First-principles data

When VPtS4 (C2/m) is calculated with optB88-vdW, the calculated band gap is 0.0 eV.

When Ca2RhO4 (Cmce) is calculated with optB88-vdW, the DOS near E_F (about ±0.4 eV) is 0.539 states/eV per atom, the spin polarization around the Fermi energy is -20.87 % and the maximum spin magnetic moment on a single atom is 0.474 μ_B.

Measurements on SiO2 (P42/mnm) find an optical gap of 8.75 eV (single crystal, 290 K, optical absorption threshold). When high quartz (silica) is calculated with HSE06@PBE, the calculated E_g^dir is 7.641 eV.

We ran GW (G₀W₀@PBE) on ScInGa2O6 (R3, No. 146) and found that its calculated band gap is 4.4 eV.

We ran rigid-ion Morse (force field) on Ba3ZrSn2O9 (Cmmm, No. 65) and found that its VRH shear modulus G is 96.00 GPa, its VRH-averaged elastic modulus E is 240.5 GPa, its Hill-averaged Poisson ratio is 0.253, its longitudinal wave velocity of the polycrystalline aggregate is 6.505 km s⁻¹, its S-wave velocity of the polycrystalline material is 3.743 km s⁻¹ and its elastic-constant Debye temperature T_D is 509.9 K.

When BeCdHgSe3 (P3m1) is calculated with r2SCAN meta-GGA, the directionally averaged hole effective mass (harmonic mean) is 0.203 m₀, the VRH shear modulus G is 17.22 GPa, the VRH-averaged elastic modulus E is 46.77 GPa, the C11 is 71.51 GPa and the C12 is 39.00 GPa.

When ZrMoN2 (P-6m2, No. 187) (uniaxial [1-100] strain of +0.5%) is calculated with DFT (PBE), the lattice constant a is 3.015 Å, the c is 5.638 Å, the density ρ is 8.076 g/cm^3, the average nearest-neighbour interatomic distance is 2.199 Å, the minimum first-shell coordination distance d_min of N is 2.160 Å and the longest N–X distance (X = first-shell neighbor) is 2.570 Å.

When hcp rhenium (P6_3/mmc, No. 194) is calculated with DFT (PBE) (remark: doubtful), the average Fermi velocity is 4.979 10⁵ m/s.

We ran DFT-LDA on Sc3BSn (Pm-3m, No. 221) and found that its longitudinal wave velocity of the polycrystalline aggregate is 6.478 km s⁻¹, its S-wave velocity of the polycrystalline material is 4.055 km s⁻¹ and its elastic-constant Debye temperature T_D is 499.7 K.

We ran DFT (PBEsol) on SnGeO4 (Pmn21) (+4.5% uniaxial strain along [100]) and found that its longest Ge–X distance (X = first-shell neighbor) is 2.015 Å and its average strain perpendicular to the loading direction is -1.500 %.

We ran revPBE on MgPb (Pmma, No. 51) (ε_biax = +1.5% in the (001) plane) (remark: doubtful) and found that its DOS near E_F (about ±0.2 eV) is 0.403 states/eV per atom.

When Rb2ClBr (P4/mmm, No. 123) is calculated with HSE06@PBE, the calculated E_g^dir is 5.299 eV.

When PbGePBr (Pmn2_1, No. 31) (ε_biax = -2% in the (010) plane) is calculated with DFT-LDA, the E_strain is 5.590 meV/atom and the mean in-plane normal stress in the tension-positive convention is -1.920 GPa.

We ran PBE+D3(BJ) on a sheet of InGaTe2 (remark: without LO-TO splitting) and found that its highest Γ-point phonon frequency is 253 cm^-1.

When PbCuO2 (P4/nmm, No. 129) (ε_biax = +1.6% in the (001) plane) is calculated with DFT-LDA, the DOS near E_F (about ±0.2 eV) is 0.274 states/eV per atom, the E_strain is 6.390 meV/atom and the mean in-plane normal stress in the tension-positive convention is 4.166 GPa.

We ran MACE-MPA-0 (machine-learned potential) on La4Ni3O8 (I4/mmm) (-1% biaxial strain in the (100) plane) and found that its E_strain is 1.205 meV/atom and its mean in-plane normal stress in the tension-positive convention is -1.391 GPa.